Benchmark for C4H14MgN2O10P2 (P21)

Volume: calculated: r²SCAN+rVV10 8.52 Å³/atom | experiment: 8.85 Å³/atom (293 K, diffraction)